Simulation summary

compound  space group  observed  functional  result
hexagonal Sc3CuS3TeSe  P-6  -  DFT (PBE)  theoretical density 2.946 g/cc; average distance from each atom to its closest neighbor 2.397 Å; cell length a 8.874 Å; c 4.142 Å; mean separation ⟨d⟩ between selenium and its 3 closest neighbors 2.624 Å; mean separation ⟨d⟩ between tellurium and its 3 closest neighbors 2.870 Å
CaHfS3  Pnma  a = 6.98, b = 9.54, c = 6.52 Å (quoted experimental cell, on the paper's own axes)  DFT (PBEsol)  theoretical density 5.037 g/cc; average distance from each atom to its closest neighbor 2.554 Å; cell length a 8.222 Å; lattice parameter b 3.674 Å; c 13.74 Å; mean separation ⟨d⟩ between hafnium and its 6 closest neighbors 2.528 Å
cubic ordered PbSe0.25S0.75  Pm-3m  -  DFT (PBE)  theoretical density 7.489 g/cc; average distance from each atom to its closest neighbor 3.030 Å; cell length a 6.061 Å; mean separation ⟨d⟩ between sulfur and its 6 closest neighbors 3.030 Å; mean separation ⟨d⟩ between selenium and its 6 closest neighbors 3.030 Å
orthorhombic Cd10Se8TeS  C222  -  DFT (PBE)  theoretical density 5.300 g/cc; average distance from each atom to its closest neighbor 2.666 Å; cell length a 6.219 Å; lattice parameter b 31.04 Å; c 6.218 Å; mean separation ⟨d⟩ between tellurium and its 4 closest neighbors 2.824 Å
triclinic SiGe3N4O2  P1  -  DFT (PBE)  theoretical density 4.052 g/cc; average distance from each atom to its closest neighbor 1.746 Å; cell length a 5.103 Å; lattice parameter b 5.475 Å; c 5.480 Å; mean separation ⟨d⟩ between germanium and its 4 closest neighbors 1.829 Å
Li3TlTeSe2  P4/mmm  -  DFT (PBEsol)  theoretical density 4.677 g/cc; average distance from each atom to its closest neighbor 2.791 Å; cell length a 5.583 Å; c 5.818 Å; mean separation ⟨d⟩ between tellurium and its 6 closest neighbors 2.831 Å; mean separation ⟨d⟩ between selenium and its 6 closest neighbors 2.831 Å
SrPb2MgNb2O9  P-3m1  -  DFT (PBE)  theoretical density 7.065 g/cc; average distance from each atom to its closest neighbor 2.130 Å; cell length a 5.733 Å; c 7.071 Å; mean separation ⟨d⟩ between strontium and its 12 closest neighbors 2.842 Å; mean separation ⟨d⟩ between lead and its 12 closest neighbors 2.892 Å
tetragonal Hf2Nb2C2PN  I4/mmm  -  DFT (PBEsol)  theoretical density 9.996 g/cc; average distance from each atom to its closest neighbor 2.247 Å; cell length a 4.694 Å; c 9.226 Å; mean separation ⟨d⟩ between nitrogen and its 6 closest neighbors 2.276 Å; mean separation ⟨d⟩ between phosphorus and its 6 closest neighbors 2.390 Å
cubic Ti4NiPt3Si4  P-43m  -  DFT (PBE)  theoretical density 7.977 g/cc; average distance from each atom to its closest neighbor 2.470 Å; cell length a 5.822 Å; mean separation ⟨d⟩ between nickel and its 8 closest neighbors 2.451 Å; mean separation ⟨d⟩ between platinum and its 8 closest neighbors 2.545 Å
cubic ordered CsBr0.25Cl0.75  Im-3m  -  DFT (PBEsol)  theoretical density 4.261 g/cc; average distance from each atom to its closest neighbor 3.568 Å; cell length a 8.240 Å; mean separation ⟨d⟩ between bromine and its 8 closest neighbors 3.568 Å; mean separation ⟨d⟩ between chlorine and its 8 closest neighbors 3.568 Å
tetragonal ZrGeO4  I41/a  a = 4.87, c = 10.57 Å (scheelite type)  DFT (PBE)  theoretical density 5.863 g/cc; average distance from each atom to its closest neighbor 1.855 Å; cell length a 4.913 Å; c 10.70 Å; mean separation ⟨d⟩ between zirconium and its 8 closest neighbors 2.224 Å
trigonal SiGe5C6  P31m  -  DFT (PBEsol)  theoretical density 5.352 g/cc; average distance from each atom to its closest neighbor 1.782 Å; cell length a 5.502 Å; c 5.483 Å; mean separation ⟨d⟩ between germanium and its 3 closest neighbors 1.989 Å; mean separation ⟨d⟩ between silicon and its 3 closest neighbors 1.898 Å
orthorhombic Sn2GeSiO8  Pmmm  -  DFT (PBE)  theoretical density 6.035 g/cc; average distance from each atom to its closest neighbor 1.902 Å; cell length a 3.035 Å; lattice parameter b 6.424 Å; c 6.579 Å; mean separation ⟨d⟩ between germanium and its 6 closest neighbors 1.918 Å
cubic La3YN4  Pm-3m  -  r2SCAN meta-GGA  theoretical density 6.585 g/cc; average distance from each atom to its closest neighbor 2.606 Å; cell length a 5.212 Å; mean separation ⟨d⟩ between lanthanum and its 6 closest neighbors 2.606 Å; mean separation ⟨d⟩ between yttrium and its 6 closest neighbors 2.606 Å
orthorhombic ordered Ga0.8Al0.2As  Imm2  -  r2SCAN meta-GGA  theoretical density 4.960 g/cc; average distance from each atom to its closest neighbor 2.453 Å; cell length a 4.012 Å; lattice parameter b 20.04 Å; c 5.666 Å; mean separation ⟨d⟩ between arsenic and its 4 closest neighbors 2.455 Å
monoclinic InGa3N2As2  Pm  -  DFT (PBEsol)  theoretical density 5.987 g/cc; average distance from each atom to its closest neighbor 2.128 Å; cell length a 6.069 Å; lattice parameter b 3.581 Å; c 6.405 Å; angle between the a and c axes of the conventional cell 91.45 deg
monoclinic ordered InSe0.25S0.75  Pm  -  DFT (PBEsol)  theoretical density 5.543 g/cc; average distance from each atom to its closest neighbor 2.542 Å; cell length a 4.422 Å; lattice parameter b 3.993 Å; c 10.76 Å; angle between the a and c axes of the conventional cell 90.31 deg
Ba2TiSnO6  Fm-3m  -  DFT (PBEsol)  theoretical density 6.703 g/cc; average distance from each atom to its closest neighbor 2.162 Å; cell length a 8.105 Å; mean separation ⟨d⟩ between titanium and its 6 closest neighbors 1.973 Å; mean separation ⟨d⟩ between tin and its 6 closest neighbors 2.079 Å
monoclinic Sr2HfZrS4O2  C2/m  -  DFT-LDA  theoretical density 5.238 g/cc; average distance from each atom to its closest neighbor 2.347 Å; cell length a 7.907 Å; lattice parameter b 9.994 Å; c 6.257 Å; angle between the a and c axes of the conventional cell 129.1 deg
Cd2Zn2Te3Se  R3m  -  DFT (PBEsol)  theoretical density 5.746 g/cc; average distance from each atom to its closest neighbor 2.607 Å; cell length a 4.370 Å; c 42.84 Å; mean separation ⟨d⟩ between selenium and its 4 closest neighbors 2.607 Å; mean separation ⟨d⟩ between tellurium and its 4 closest neighbors 2.702 Å
tetragonal KSbF6  P42/mcm  a = 5.16, c = 10.07 Å (single crystal, single-crystal X-ray diffraction); KSbF6 (cubic, Ia-3): density 3.457 g/cm³  DFT (PBEsol)  theoretical density 3.392 g/cc; average distance from each atom to its closest neighbor 1.987 Å; cell length a 5.233 Å; mean separation ⟨d⟩ between antimony and its 6 closest neighbors 1.898 Å
β-AlGaO3  -  -  DFT (PBE)  theoretical density 4.622 g/cc; average distance from each atom to its closest neighbor 1.820 Å; cell length a 12.27 Å; lattice parameter b 3.023 Å; c 5.761 Å; angle between the a and c axes of the conventional cell 103.4 deg
SnSiGe2O8  Pmmm  -  DFT (PBEsol)  theoretical density 5.941 g/cc; average distance from each atom to its closest neighbor 1.870 Å; cell length a 2.922 Å; lattice parameter b 6.337 Å; c 6.342 Å; mean separation ⟨d⟩ between silicon and its 6 closest neighbors 1.872 Å
NdGaO3  R-3c  NdGaO3 (orthorhombic, Pnma): density 7.57 g/cm³ (single crystal)  DFT (PBEsol)  theoretical density 7.670 g/cc; average distance from each atom to its closest neighbor 2.038 Å; cell length a 5.483 Å; c 13.07 Å; mean separation ⟨d⟩ between gallium and its 6 closest neighbors 1.967 Å
orthorhombic Na4Mg2Se3S  Fmm2  -  DFT (PBEsol)  theoretical density 2.529 g/cc; average distance from each atom to its closest neighbor 2.677 Å; cell length a 9.018 Å; lattice parameter b 9.031 Å; c 13.21 Å; mean separation ⟨d⟩ between selenium and its 6 closest neighbors 2.783 Å
cubic FeNi  Pm-3m  FeNi (tetrataenite, P4/mmm): density 8.275 g/cm³ (calculated from cell)  DFT (PBEsol)  theoretical density 8.619 g/cc; average distance from each atom to its closest neighbor 2.429 Å; mean separation ⟨d⟩ between iron and its 8 closest neighbors 2.429 Å; mean separation ⟨d⟩ between nickel and its 8 closest neighbors 2.429 Å
trigonal Pt4AlTlP3I3  P3m1  -  DFT (PBEsol)  theoretical density 9.587 g/cc; average distance from each atom to its closest neighbor 2.514 Å; cell length a 7.330 Å; mean separation ⟨d⟩ between thallium and its 3 closest neighbors 2.895 Å; mean separation ⟨d⟩ between aluminum and its 3 closest neighbors 2.517 Å
ZrTiSi2O8  P-4m2  -  DFT (PBEsol)  theoretical density 2.036 g/cc; average distance from each atom to its closest neighbor 1.668 Å; cell length a 5.704 Å; c 8.103 Å; mean separation ⟨d⟩ between titanium and its 4 closest neighbors 1.805 Å; mean separation ⟨d⟩ between zirconium and its 4 closest neighbors 1.937 Å
orthorhombic Zr3C2N  Immm  -  DFT (PBE)  theoretical density 6.758 g/cc; average distance from each atom to its closest neighbor 2.330 Å; cell length a 3.308 Å; lattice parameter b 4.666 Å; c 9.925 Å; mean separation ⟨d⟩ between nitrogen and its 6 closest neighbors 2.341 Å
SrEuSi4  I-4m2  -  DFT (PBEsol)  theoretical density 4.677 g/cc; average distance from each atom to its closest neighbor 2.579 Å; cell length a 4.276 Å; c 13.67 Å; mean separation ⟨d⟩ between silicon and its 3 closest neighbors 2.375 Å
Ca2Al7GaO14  P1  -  DFT (PBE)  theoretical density 3.011 g/cc; average distance from each atom to its closest neighbor 1.816 Å; cell length a 5.514 Å; lattice parameter b 7.892 Å; c 7.933 Å; mean separation ⟨d⟩ between gallium and its 4 closest neighbors 1.868 Å
hexagonal ScAuSi  P-62m  -  DFT (PBEsol)  theoretical density 8.824 g/cc; average distance from each atom to its closest neighbor 2.607 Å; cell length a 6.680 Å; c 3.944 Å; mean separation ⟨d⟩ between gold and its 12 closest neighbors 2.891 Å